First-principles data

GGA-PBEsol run on orthorhombic RbNaH2I4 (I222) finished: formation energy = -0.85 eV/atom
PET-MAD-S 1.6 (machine-learned potential) run on tetragonal Pt4Si (I4/m) finished: lowest optical phonon at the zone centre (negative if imaginary) = -156.8 cm⁻¹
HSE12s run on orthorhombic SiPb (Ibam), on the lattice of SiSn (remark: doubtful) finished: density of states within about 0.2 eV of the Fermi level = 0.479 states/eV per atom
GGA-PBEsol run on MoMn2Pt (C2/m) finished: lattice constant a = 5.365 Å, lattice constant b = 5.365 Å, lattice constant c = 3.577 Å, density = 12.93 g/cm³, mean distance to the nearest neighbour = 2.606 Å, mean distance from Mo to its 12 nearest neighbours = 2.632 Å
r²SCAN+rVV10 run on trigonal Ba3PbTa2O9 (P-3m1) (remark: doubtful: it includes the strain energy of another functional's geometry) finished: formation energy = -3.06 eV/atom
r²SCAN run on hexagonal LiSrSb (P63/mmc) finished: electron effective mass = 0.38 m_e
MACE-MPA-0 (machine-learned potential) run on orthorhombic CdSnGeO4 (Pmc21) (remark: doubtful: it relaxed to a cell whose proportions differ from the given one's by over 8%) finished: shear modulus (Hill average) = 33.33 GPa, Young's modulus (Hill average) = 87.47 GPa, Poisson's ratio (Hill average) = 0.312, longitudinal speed of sound in a polycrystal = 4.372 km/s, transverse speed of sound in a polycrystal = 2.285 km/s, elastic Debye temperature = 318.3 K
PBEsol+U run on cubic perovskite BaMoO3 (Pm-3m), +2.4% biaxial strain in the (001) plane finished: density of states within about 0.2 eV of the Fermi level = 0.398 states/eV per atom, mean in-plane stress, positive in tension = 7.342 GPa
LDA run on cubic ZnSe (Fm-3m), +1% biaxial strain in the (001) plane (remark: without LO-TO splitting) finished: highest zone-center phonon = 110 cm-1 [observed: unstrained ZnSe (zinc blende, F-43m): highest zone-centre phonon 205 cm⁻¹ (powder, 300 K, Raman scattering)]
HSE run on hcp Cd (P63/mmc), -1.5% uniaxial strain along [11-20] (remark: doubtful) finished: mean Fermi velocity = 12.70 10⁵ m/s
MACE-MPA-0+D3(BJ) (machine-learned potential) run on trigonal Zr2N2S (P-3m1), -0.8% uniaxial strain along [0001] finished: energy relative to the unstrained cell = 0.701 meV/atom, uniaxial stress, positive in tension = -1.931 GPa
HSE run on RbGeSbBr6 (P312) finished: theoretical smallest direct gap = 3.463 eV